Calculated properties

cubic InSc₃N₄ [Pm3̄m] by MS2 → shear modulus (VRH average) 146.7 GPa, Young's modulus (Voigt–Reuss–Hill average) 356.2 GPa, mixing enthalpy with respect to Fm3̄m InN and Fm3̄m ScN 41.58 meV atom⁻¹, Poisson's ratio (Voigt–Reuss–Hill average) 0.214, polycrystalline longitudinal elastic wave velocity v_l 8.643 km/s, polycrystalline transverse sound velocity 5.214 km/s
cubic Ag₄Mg₃Li [Im3̄m] by DFT (PBEsol) (remark: doubtful: it includes the strain energy of another functional's geometry) → mixing enthalpy with respect to Pm3̄m MgAg and Pm3̄m LiAg -2.700 meV atom⁻¹
orthorhombic MoW₂Ge₂Si₄ (010) [Imm2], d_slab = 4.9 Å by DFT (PBE) → average nearest-neighbor distance 2.504 angstrom, geometric slab thickness excluding atomic radii 3.663 angstrom, smallest interatomic separation 2.412 angstrom
hexagonal Co₂P by PET-OMat-S (machine-learned potential) → V/N 10.7 Å³/atom; vs expt.: Co2P (Pnma): volume = 10.92 Å³/atom (diffraction)
orthorhombic MgCdBr₂I₂ [Pmm2] by PBE+D3(BJ) → cell parameter a 4.223 angstrom, lattice parameter b 4.232 angstrom, unit cell dimension c 12.01 angstrom
Bi2Sb2Se3Te3 [Pm], sheet, 2 layers by HSEsol (remark: doubtful) → VBM depth below vacuum 5.78 eV
gamma-GeSi₂N₄ by SCAN → V/N 8.7 Å³/atom
θ-Al₂O₃ [C2/m] by DFT (PBEsol) → enthalpy of formation -3.11 eV/atom; vs expt.: Al2O3 (α, R-3c): formation enthalpy = -1675.7 kJ/mol
TaWMo [Fmm2], (010) surface, 11.5 Å film by DFT (PBE) → work function Φ 4.65 eV
InGaAs2 [P3m1] by r2SCAN meta-GGA → V/N 25.6 Å³/atom
monoclinic SnGeSb₂Te₅ (010) [Cm], d_slab = 6.2 Å by vdW-DF-cx → calculated bandgap energy 0.86 eV
monoclinic H₂ZnSiO₄ [Pm], Al_Si, 1 out of 4 by DFT (PBEsol) → substitutional energy 0.47 eV
triclinic TiSiC₂ [P1], neutral V_Si (site 2 of 4), 48-atom cell, chemical potentials of the pure elements by SevenNet-l3i5 (machine-learned potential) → formation enthalpy 3.50 eV
trigonal W₂S₃Se [P3m1], neutral Se_W (next to 6 S), supercell size: 24 atoms by GFN1-xTB (tight binding) → calculated largest E_g near the Fermi energy 0.635 eV, calculated energy gap between occupied and unoccupied states 0.278 eV
CoCu [P-6m2] by optB86b-vdW → net magnetic moment μ 0.77 μB per atom
rhombohedral IrRuSi₄ [R3̄m] by DFT (PBEsol) → enthalpy of formation -0.42 eV/atom
In2SeS [Pmn21], (100) surface, 8.1 Å film by DFT (PBEsol) → average nearest-neighbor distance 2.596 angstrom, geometric slab thickness excluding atomic radii 8.502 angstrom, smallest interatomic separation 2.517 angstrom
Ti2CO [R-3m], (11-20) surface, 4.5 Å film by DFT-LDA → DOS within ~0.2 eV of E_F 0.487 states/eV per atom
tetragonal Ba₃Si₄ [P4₂/mnm], Cs_Ba (site 2 of 3), 1 out of 12 by DFT (PBEsol) → substitutional energy 1.99 eV
monoclinic Ge₇C (010) [Cm], d_slab = 9.5 Å by r2SCAN meta-GGA (remark: doubtful: it includes the strain energy of another functional's geometry) → surface energy per unit area 0.94 J m-2
monoclinic Ta₂ScYO₈ [P2], neutral Oᵢ, 24-atom cell, chemical potentials of the pure elements by MACE-MPA-0 (machine-learned potential) → formation enthalpy 1.39 eV
Bi₅SbTe₃Se₆, two-dimensional (2D) nanosheet by DFT (PBEsol) → enthalpy of formation -0.26 eV/atom
tetragonal NiCo₃Si₈ [I4/mmm], neutral Niᵢ, 24-atom cell, chemical potentials of the pure elements by r2SCAN meta-GGA (remark: doubtful: it includes the strain energy of another functional's geometry) → formation enthalpy 0.06 eV
Ga3As2Sb [Cm], Be substituting for Ga (site 2 of 6), 5.56% Be by DFT (PBEsol) → cell parameter a 13.53 angstrom, lattice parameter b 4.060 angstrom, unit cell dimension c 11.64 angstrom, average nearest-neighbor distance at the 4-coordinate dopant site 2.327 angstrom, ΔV_atom/V_atom -1.774 %